* PdB2SiO6 (R-3): GAM volume 9.3 Å³ per atom
* WMoSSe3 (Pm), +1.6% strain along the [010] axis, no transverse cell relaxation: mBJ calculated band gap 1.02 eV
* Ta3Cr2Mo4 (P-3m1): HSE06 calculated band gap 0.00 eV
* VMoO5 (vanadyl molybdate) (P4/n): HSE06 largest spin moment on one atom 1.015 μB; vs measured: ordered moment 0.41 μB (for V, 2 K, neutron powder diffraction)
* Sr3CoNbO7 (Aea2): r2SCAN magnetic moment 0.00 μB per atom
* Mn3Fe2Pt (P3m1): PET-OMat-S (machine-learned potential) (remark: not the ground state) shear modulus (Hill average) 108.1 GPa, Young's modulus (Hill average) 256.6 GPa, elastic constant C11 338.2 GPa, elastic constant C12 94.42 GPa, elastic constant C13 19.32 GPa, elastic constant C33 300.5 GPa
* MgCdTe2 (P-4m2): HSE06 calculated smallest direct gap 2.344 eV
* SnAsSe2 (P21/m): SevenNet-l3i5 (machine-learned potential) lowest optical phonon at the zone centre (negative if imaginary) -60.78 cm⁻¹
* SrCaSnO4 (Cmcm): evGW0@PBEsol calculated smallest direct gap 4.916 eV
* Cd4HgZnTe6 (P3m1), [0001] axis strained uniaxially by +1%: B3LYP calculated smallest direct gap 1.344 eV
* BeCu2GeS4 (C2): LDA volume 16.4 Å³ per atom
* Ag7Cu (P4/mmm), (110) plane strained biaxially by -2%: EAM (force field) volume 16.2 Å³ per atom
* Pt12CuNi2 (I4/m): SevenNet-0 (machine-learned potential) (remark: without LO-TO splitting) highest zone-center phonon 165 cm⁻¹
* CaBiSe2Br (C2/m): MACE-MPA-0+D3(BJ) (machine-learned potential) volume 29.3 Å³ per atom
* Ta3MoSe6Te2 (Pmm2): r2SCAN+D3(BJ) density of states within about 0.4 eV of the Fermi level 0.568 states/eV per atom
* PdPt2Sb2 (R-3m), [11-20] axis strained uniaxially by +1%: r2SCAN volume 20.0 Å³ per atom
* Cs2MgSnSe4 (I-42m): PBEsol (remark: without LO-TO splitting) highest zone-center phonon 279 cm⁻¹
* TaRuCo2 (P4/mmm), [100] axis strained uniaxially by +2.4%: r2SCAN volume 12.8 Å³ per atom
* TaMn4Mo5 (P4/mmm): PET-OMat-S (machine-learned potential) elastic constant C44 63.11 GPa, Poisson's ratio (Hill average) 0.345, longitudinal speed of sound in a polycrystal 4.963 km/s, transverse speed of sound in a polycrystal 2.413 km/s, elastic Debye temperature 333.5 K
* Y4SiGeTe2 (P2/m): PET-OMAD-S (machine-learned potential) volume 26.5 Å³ per atom
* Cr2B3 (Cmcm): PBEsol+DMFT largest lasting moment of a d shell in the paramagnet 0.381 μB, largest instantaneous moment of a d shell 1.923 μB, mass enhancement of the quasiparticles 1.331
* Pb4O2TeSe (Amm2): MACE-MPA-0 (machine-learned potential) volume 26.9 Å³ per atom
* Ge3SSe2Te3 (P3m1): HSE06 density of states within about 0.2 eV of the Fermi level 0.447 states/eV per atom
* Ti5Ag3 (P4/mmm): HSE06 calculated band gap 0.00 eV